First-principles data

compound  symmetry  case  functional  remark  result  measured
Ge3 Rh1 Sr1  I4mm, no. 107  neutral Sr vacancy defect, 25-atom cell, chemical potentials of the pure elements  PET-OMat-S (machine-learned potential)  -  ΔEf 3.31 eV  -
Ca1 Ga1 Rh1 Sr1  R3m, no. 160  -  r²SCAN  doubtful  ⟨vF⟩ 4.135 10⁵ m/s  -
Ti4SnC2P  P-6m2  -  HISS  -  density of states within about 0.4 eV of the Fermi energy 0.253 states/eV per atom  -
SnS2  I41/amd  Lu substituting for Sn, 1 in 8  HSE06  doubtful  net spin magnetization integrated over the cell 0.000 μB; maximum local spin moment 0.000 μB  -
Ba5Ta4O15  P-3m1  Si substituting for O (site 3 of 3), 1 in 15  r²SCAN  -  unit cell dimension a 5.990 Å; lattice parameter c 12.23 Å; mean dopant–nearest-neighbour distance 2.540 Å; volume change per atom 7.302 %  -
In1 La1 O1 Se2  P4/nmm, no. 129  (100) face, t_film = 6.1 Å  r²SCAN  -  electron affinity (EA) 3.28 eV  -
Pt5 Rh1  Cmmm, no. 65  -  HSE12  -  density of states within about 0.2 eV of the Fermi energy 1.168 states/eV per atom  -
NbCo2Ga  Fm-3m  (110) surface, 6.2 Å film  CHGNet 0.3.0 (machine-learned potential)  -  surface energy 1.19 J/m^2  -
Ta3 Ti1 V8  P3m1, no. 156  neutral Ta vacancy defect (next to 4 Ta and 12 V), 36-atom cell, chemical potentials of the pure elements  HSE06  doubtful: it includes the strain energy of another functional's geometry  ΔEf 6.20 eV  -
Mg4Zn3  P6/mmm  -  r²SCAN  -  unit cell dimension a 5.108 Å; lattice parameter c 5.693 Å  -
Ta2NbCN2  P3m1  B substituting for N (next to 6 Ta), 1 in 8  r2SCAN+rVV10  -  density of states within about 0.4 eV of the Fermi energy 0.497 states/eV per atom  -
TaMn2B4  Immm  (010) surface, 4.7 Å film  MACE-MPA-0 (machine-learned potential)  -  surface energy 3.11 J/m^2  -
ordered NpAs0.25P0.75  Im-3m, no. 229  -  PBEsol  -  Poisson's ratio from the Hill-averaged bulk and shear moduli 0.382; polycrystalline P-wave velocity 3.534 km s⁻¹; polycrystalline shear wave velocity 1.547 km s⁻¹; Debye temperature (elastic) 195.3 K  -
VMo3  Fm-3m  (110) surface, 6.5 Å film  r2SCAN+SOC  -  work function 4.76 eV  -
Ca3 Ir2 Si4  C2/m, no. 12  -  r²SCAN  -  density of states within about 0.4 eV of the Fermi energy 0.389 states/eV per atom  -
ordered Ge0.75Si0.25  Pmm2, no. 25  (010) face, film thickness: 6.5 Å, termination: H  HSE12s  -  computed lowest direct bandgap 1.570 eV  -
ilmenite-type ZnSnO3  R-3, no. 148  Mn at the Sn position, sublattice concentration 1/8  r2SCAN0  -  computed maximum gap around the Fermi energy 4.722 eV; computed HOMO-LUMO gap 4.722 eV; net spin magnetization integrated over the cell 3 μB; maximum local spin moment 2.850 μB  undoped ZnSnO3 (R-3): band gap 3.7 eV (powder, optical absorption)
InAl2P2As  I-4m2  (100) surface, 4.0 Å film  HISS  -  electron affinity (EA) 3.27 eV  -
Au4 Ca1 Sc1  P4/mmm, no. 123  (110) face, t_film = 10.1 Å  HISS  doubtful: it includes the strain energy of another functional's geometry  surface energy 0.82 J/m^2  -
Li2 O4 Pb1 Rb2  C2/m, no. 12  (010) face, t_film = 3.4 Å  EV93  -  computed lowest direct bandgap 1.699 eV  -
Y3Ni2Si2  Immm  (100) surface, 4.0 Å film  PBEsol  -  density of states within about 0.2 eV of the Fermi energy 0.957 states/eV per atom  -
O2 V1  C2/m, no. 12  -  LDA  -  density of states within about 0.4 eV of the Fermi energy 0.530 states/eV per atom; degree of spin polarisation around EF 73.17 %; maximum local spin moment 1.458 μB  -
BaPt4In6  I-42m  (100) surface, 10.6 Å film  r²SCAN  -  work function 4.21 eV  -
Cd1 S3 Zn2  Cc, no. 9  (010) face, t_film = 17.6 Å  LDA  doubtful: it includes the strain energy of another functional's geometry  surface energy 0.59 J/m^2  -